[DFT-r2SCAN] PdNiCo6Si8 (space group R3): ΔEf = -0.44 eV/atom
[revPBE] MoW6 (space group C2/m) (remark: doubtful: it includes the strain energy of another functional's geometry): ΔEf = 0.03 eV/atom
[DFT-PBEsol] VTaZrSi6 (space group P2): ΔEf = -0.57 eV/atom
[MACE-MPA-0 (machine-learned potential)] KLiBi2O6 (space group R32): ΔEf = -1.24 eV/atom
[TPSS] Sb2SeSI2 (space group Pmc2_1) (remark: doubtful: it includes the strain energy of another functional's geometry): ΔEf = -0.37 eV/atom
[DFT-PBEsol] ordered Na0.5Li0.5NO3 (space group R-3): ΔEf = -1.08 eV/atom
[vdW-DF-cx] FeB-type LaSi (space group Pnma) (remark: doubtful: it includes the strain energy of another functional's geometry): ΔEf = -0.79 eV/atom [measured: formation enthalpy = -130 kJ/mol (298 K)]
[DFT-PBE] CoMoTa2 (space group Fm-3m): ΔEf = -0.14 eV/atom
[DFT-PBEsol] BiSrBaSb5 (space group P4/mmm): ΔEf = -0.46 eV/atom
[DFT-PBE] ordered PbS0.2Se0.4Te0.4 (space group R3m) (remark: doubtful: it includes the strain energy of another functional's geometry): ΔEf = -0.49 eV/atom
[PBE+D3] rock-salt RbCl (space group Fm-3m) (remark: doubtful: it includes the strain energy of another functional's geometry): ΔEf = -2.10 eV/atom [measured: formation enthalpy = -435.5 kJ/mol (298 K)]
[DFT-PBE] ordered Sn0.75Si0.25S2 (space group C2): ΔEf = -0.37 eV/atom
[SevenNet-0 (machine-learned potential)] LaPO4 (space group I4_1/amd): ΔEf = -3.07 eV/atom [measured: LaPO4 (P21/c): formation enthalpy = -1994 kJ/mol (powder, 298 K, oxide melt solution calorimetry)]
[PET-OMat-S (machine-learned potential)] BiSbTe3 (space group C2/m), 2D sheet, layer count 1 (remark: doubtful: it includes the strain energy of another functional's geometry): ΔEf = -0.17 eV/atom
[DFT-r2SCAN] ZnCdIn4S8 (space group F-43m): ΔEf = -0.81 eV/atom
[MACE-MPA-0 (machine-learned potential)] tetragonal NaTaO3 (space group P4/mbm): ΔEf = -2.81 eV/atom [measured: NaTaO3 (orthorhombic perovskite, Pnma): formation enthalpy = -1378 kJ/mol (powder, 298 K, oxide melt solution calorimetry with thermochemical cycle)]